{"formula": "In3Sb2", "sg": "P-3m1", "xc": "OFR2", "remark": "doubtful: it includes the strain energy of another functional's geometry", "E_form [eV per atom]": 0.0}
{"formula": "ordered GeSe0.5Te0.5", "sg": "R3m", "xc": "rVV10", "effective mass of electrons [m_e]": 0.23}
{"formula": "TiZn2O4", "sg": "P-3m1", "xc": "HSE06", "calculated band gap [eV]": 4.7, "experiment": "TiZn2O4 (cubic inverse spinel, Fd-3m): optical gap = 3.56 eV (direct Tauc plot, phase assigned within multiphase powder, diffuse reflectance Tauc plot)"}
{"formula": "Zr2CO", "sg": "R-3m", "case": "under uniaxial strain of +0.5% in the [0001] direction", "xc": "PBEsol", "resistivity ρ at 300 K [μΩ cm]": 15}
{"formula": "β-GaSe", "sg": "P63/mmc", "xc": "PET-OMat-S+D3(BJ) (machine-learned potential)", "atomic volume [Å³/atom]": 24, "experiment": "volume = 24.24 Å³/atom (diffraction)"}
{"formula": "AlCuMg", "sg": "Imma", "xc": "HSE06", "E_form [eV per atom]": -0.2}
{"formula": "Sn4Ni2Pd", "sg": "R-3m", "xc": "LDA", "remark": "doubtful: it includes the strain energy of another functional's geometry", "E_form [eV per atom]": -0.4}
{"formula": "half-Heusler ScPdBi", "sg": "F-43m", "xc": "B3LYP", "calculated band gap [eV]": 0.8}
{"formula": "YRuAl", "sg": "P-6m2", "xc": "vdW-DF2", "density of states N(E) averaged over approximately E_F ± 0.2 eV [states/eV per atom]": 0.724, "average v_F [10⁵ m/s]": 4.300}
{"formula": "alpha-GaAgO2", "case": "uniaxial [0001] strain of -3%, laterally clamped", "xc": "B3LYP", "calculated band gap [eV]": 2.7, "experiment": "unstrained GaAgO2 (3-layer polytype, R-3m): band gap = 2.5 eV (powder, diffuse reflectance)"}
{"formula": "Ba3BeN2S", "sg": "P4/mmm", "xc": "LAK", "directionally averaged hole effective mass (harmonic mean) [m_e]": 0.836}
{"formula": "TiAl2CaO6", "sg": "R-3", "xc": "PET-OMat-S (machine-learned potential)", "Hill-averaged shear modulus G_H [GPa]": 63.19, "Young's modulus (Voigt–Reuss–Hill average) [GPa]": 161.5, "C11 [GPa]": 308.7, "C12 [GPa]": 94.80, "C13 [GPa]": 43.02, "C33 [GPa]": 173.3}
{"formula": "Ni2Y3O6", "sg": "I4/mmm", "xc": "r²SCAN", "lowest zone-center optical phonon frequency (negative if imaginary) [cm⁻¹]": 44.57}
{"formula": "V3P", "sg": "Pm-3n", "xc": "PBEsol", "B_0 [GPa]": 231}
{"formula": "InZn5Ge", "sg": "P4/mmm", "xc": "mBEEF", "density of states N(E) averaged over approximately E_F ± 0.2 eV [states/eV per atom]": 0.312}
{"formula": "TeSeO4", "sg": "Pmc21", "xc": "rVV10", "atomic volume [Å³/atom]": 15, "experiment": "TeSeO4 (P1): volume = 15.14 Å³/atom (diffraction)"}